PW91 run on CdSiAs2, thin (11-20)-oriented layer, about 8 Å thick (on the ordered crystal's own axes), with P for the outermost As finished: theoretical smallest valence-to-conduction band gap at the same k-point = 0.543 eV
PBE0@PBE run on hexagonal WO2 (P63/mmc, no. 194), atomically thin sheet, 3 layers finished: theoretical smallest valence-to-conduction band gap at the same k-point = 3.027 eV
BLYP run on tetragonal K2HgO2 (I4/mmm, no. 139), (100)-oriented surface, 7.8 Å film finished: theoretical smallest valence-to-conduction band gap at the same k-point = 1.313 eV
HSE06@PBE run on wurtzite AlSb, (10-10)-oriented surface, 15.2 Å film finished: theoretical smallest valence-to-conduction band gap at the same k-point = 1.692 eV [experimental value: bulk AlSb (phase not stated): smallest direct gap = 2.2 eV (77 K)]
HSEsol run on trigonal In3PAs2 (P3m1, no. 156), (11-20)-oriented surface, 6.4 Å film finished: theoretical smallest valence-to-conduction band gap at the same k-point = 1.354 eV [experimental value: bulk In3PAs2 (alloy, F-43m): band gap = 0.7 eV (0 K, transmission edge and photoluminescence)]
SCAN run on rock-salt PbSe (Fm-3m), (001) surface, 9.2 Å film finished: theoretical smallest valence-to-conduction band gap at the same k-point = 0.888 eV [experimental value: bulk PbSe (rocksalt, Fm-3m): smallest direct gap = 0.29 eV (300 K)]
HSE06@PBE run on Pb2STe (C2/m) finished: theoretical smallest valence-to-conduction band gap at the same k-point = 0.886 eV
LAK run on paralaurionite (HPbOCl), atomically thin sheet, 2 layers finished: theoretical smallest valence-to-conduction band gap at the same k-point = 3.607 eV
HSE06@PBE run on monoclinic MgBe3O4 (Cm, no. 8), (010)-oriented surface, 4.3 Å film finished: theoretical smallest valence-to-conduction band gap at the same k-point = 5.302 eV
r2SCAN meta-GGA run on SrTe, thin (001)-oriented layer, about 13 Å thick finished: theoretical smallest valence-to-conduction band gap at the same k-point = 2.276 eV
r2SCAN meta-GGA run on rhombohedral Cd5S4Se (R3m, no. 160), (11-20)-oriented surface, 8.3 Å film finished: theoretical smallest valence-to-conduction band gap at the same k-point = 2.052 eV
DFT-LDA run on tetragonal PbWS4 (I41/a, no. 88) finished: theoretical smallest valence-to-conduction band gap at the same k-point = 0.808 eV
DFT (PBE) run on PbFI (P4/nmm) finished: theoretical smallest valence-to-conduction band gap at the same k-point = 1.873 eV
HSE06@PBE run on trigonal Ga5AlN6 (P31m, no. 157), (10-10)-oriented surface, 4.8 Å film finished: theoretical smallest valence-to-conduction band gap at the same k-point = 2.658 eV
DFT (PBEsol) run on hexagonal YLuO3 (P63/mmc, no. 194), (11-20)-oriented surface, 7.3 Å film finished: theoretical smallest valence-to-conduction band gap at the same k-point = 2.629 eV
HSE06@PBE run on cubic BAs (F-43m, no. 216) finished: theoretical smallest valence-to-conduction band gap at the same k-point = 4.101 eV [experimental value: smallest direct gap = 4.12 eV (298 K, ellipsometry)]
HSE06 hybrid DFT run on HfTiGe2Te8 (Cm) finished: theoretical smallest valence-to-conduction band gap at the same k-point = 0.777 eV
HSE06@PBE run on Sb2S3 (C2/m), sheet, 2 layers finished: theoretical smallest valence-to-conduction band gap at the same k-point = 1.673 eV [experimental value: bulk Sb2S3 (Pnma): smallest direct gap = 1.72 eV (single crystal, optical absorption)]
DFT-LDA run on stolzite (PbWO4), (001)-oriented surface, 8.7 Å film finished: theoretical smallest valence-to-conduction band gap at the same k-point = 3.016 eV [experimental value: bulk PbWO4 (I41/a): optical gap = 4.2 eV (room-temperature reflectance maximum)]
PBE0@PBE run on Sn2SSe (Pmc21) finished: theoretical smallest valence-to-conduction band gap at the same k-point = 1.865 eV
PBE0@PBE run on HfO2 (P42/nmc), (100) surface, 8.8 Å film finished: theoretical smallest valence-to-conduction band gap at the same k-point = 5.637 eV [experimental value: bulk HfO2 (monoclinic, P21/c): smallest direct gap = 5.61 eV (powder, 300 K, diffuse reflectance)]
HSE06@PBE run on monoclinic WMoS3Se (Cm, no. 8), atomically thin sheet, 1 layer finished: theoretical smallest valence-to-conduction band gap at the same k-point = 2.206 eV
PBE+D3(BJ) run on orthorhombic AgCuS (Cmcm, no. 63), (010)-oriented surface, 6.8 Å film finished: theoretical smallest valence-to-conduction band gap at the same k-point = 1.486 eV [experimental value: bulk AgCuS (room-temperature orthorhombic (beta), Cmc21): band gap = 1.25 eV (powder, 300 K, diffuse reflectance)]
HSE06@PBE run on rhombohedral MgSiN2 (R3m, no. 160), (11-20)-oriented surface, 6.2 Å film finished: theoretical smallest valence-to-conduction band gap at the same k-point = 2.989 eV [experimental value: MgSiN2 (Pna21): smallest direct gap = 6.35 eV (film, optical transmittance)]
HSE06@PBE run on monoclinic Ga3Al2P4As (Cm, no. 8) finished: theoretical smallest valence-to-conduction band gap at the same k-point = 2.576 eV
DFT (PBEsol) run on HgZnSSe (R3m), (11-20) surface, 6.1 Å film finished: theoretical smallest valence-to-conduction band gap at the same k-point = 1.319 eV
DFT (PBEsol) run on cubic Ca2OsH6 (Fm-3m, no. 225), (111)-oriented surface, 4.1 Å film finished: theoretical smallest valence-to-conduction band gap at the same k-point = 2.738 eV
HSE06 hybrid DFT run on tetragonal ThOS (P4/nmm, no. 129) finished: theoretical smallest valence-to-conduction band gap at the same k-point = 2.071 eV [experimental value: band gap = 2.22 eV (single crystal, single-crystal optical absorption)]
HSE06@PBE run on rhombohedral MgZnO2 (R3m, no. 160), (11-20)-oriented surface, 9.7 Å film finished: theoretical smallest valence-to-conduction band gap at the same k-point = 3.730 eV [experimental value: MgZnO2 (alloy, P63mc): band gap = 4.5 eV (film)]
rev-vdW-DF2 run on orthorhombic Sr3As4 (Fdd2, no. 43), (010)-oriented surface, 13.3 Å film finished: theoretical smallest valence-to-conduction band gap at the same k-point = 0.727 eV
PBE0@PBE run on GeSiO4 (Cmmm) finished: theoretical smallest valence-to-conduction band gap at the same k-point = 5.804 eV
HSE06@PBE run on trigonal LuF3 (P-3m1, no. 164), (10-10)-oriented surface, 13.4 Å film finished: theoretical smallest valence-to-conduction band gap at the same k-point = 9.706 eV